First-principles data

Compound & Symmetry & System & observed & Method & Result \\
\hline
Zr2PtNiGe2 & P-4m2 & on the lattice of Ti2PtNiGe2 & - & r2SCANh & calculated energy band gap 0.94 eV \\
WMo3S8 & P-6m2, #187 & uniaxial strain ε = -0.75% along [11-20] & - & PET-OMAD-S+D3(BJ) (machine-learned potential) & ΔE vs. the undeformed cell 0.645 meV/atom; uniaxial normal stress (compression negative) -1.717 GPa \\
MoRu2Al & Fm-3m & - & - & LDA & bulk elastic modulus 279 GPa \\
MnP-type NiSi & - & under biaxial strain of +2.4% in the (001) plane & - & PBE & N(E) within ~0.2 eV of E_F 0.261 states/eV per atom; ΔE vs. the undeformed cell 11.13 meV/atom; mean in-plane normal stress in the tension-positive convention 6.013 GPa \\
BiSb3Se2Te4 & - & ultrathin sheet & - & PBEsol & calculated E_g (direct) 0.933 eV \\
willemite-II Si3N4 & - & - & Si3N4 (cubic spinel, Fd-3m): band gap = 4.8 eV (powder, soft X-ray absorption and emission spectroscopy) & TASK & calculated E_g (direct) 5.879 eV \\
Cd8S3Te5 & P3m1, #156 & +2% strain along the [0001] axis, no transverse cell relaxation & - & PBEsol & ΔE vs. the undeformed cell 2.415 meV/atom; uniaxial normal stress (compression negative) 1.488 GPa \\
Li7TaO6 & R3, #146 & +1.5% strain along the [1-100] axis, no transverse cell relaxation & - & PBEsol & mean nearest-neighbour (NN) spacing 1.932 Å; distance from tantalum to the closest atom in its first coordination shell 1.987 Å; largest Ta–ligand distance in the first coordination shell 2.037 Å \\